Calculated properties

HSE06 predicts that AlAgTa (P4/nmm) has a density of states within about 0.2 eV of the Fermi level of 0.371 states/eV per atom.
PBEsol predicts that Cu$_{2}$CdBaP$_{2}$ (P-3m1) (remark: without LO-TO splitting) has a highest zone-center phonon of 258 cm-1.
SG4 gives Ta$_{2}$NbC$_{2}$ (R-3m) a density of states within about 0.2 eV of the Fermi level of 0.316 states/eV per atom.
r²SCAN predicts that TiZnN$_{2}$ (I-42d) (+3.38% shear strain between [001] and [100]) has a lowest optical phonon at the zone centre (negative if imaginary) of 157.3 cm⁻¹, a mean electronic relative permittivity of 7.416 and a long-wavelength refractive index (mean over directions) of 2.723.
PBEsol gives InSbSe2 (R-3m) an elastic constant C44 of 41.58 GPa, a Poisson's ratio (Hill average) of 0.294, a longitudinal speed of sound in a polycrystal of 3.489 km/s, a transverse speed of sound in a polycrystal of 1.883 km/s and an elastic Debye temperature of 211.2 K.
r²SCAN predicts that Al$_{2}$Au$_{2}$Se$_{3}$S (P1) has a theoretical band gap of 0.99 eV.
In experiments on ZnTe (P63mc), the band gap is 2.3 eV (nanostructure, micro-photoluminescence of single nanowires at room temperature). HSE06 predicts that hexagonal ZnTe (P6$_{3}$mc) (+2.4% biaxial strain in the (0001) plane) has a theoretical band gap of 2.07 eV.
HSE06 gives Sn$_{2}$Ge$_{4}$Si$_{3}$C$_{3}$ (P1) a theoretical band gap of 0.00 eV.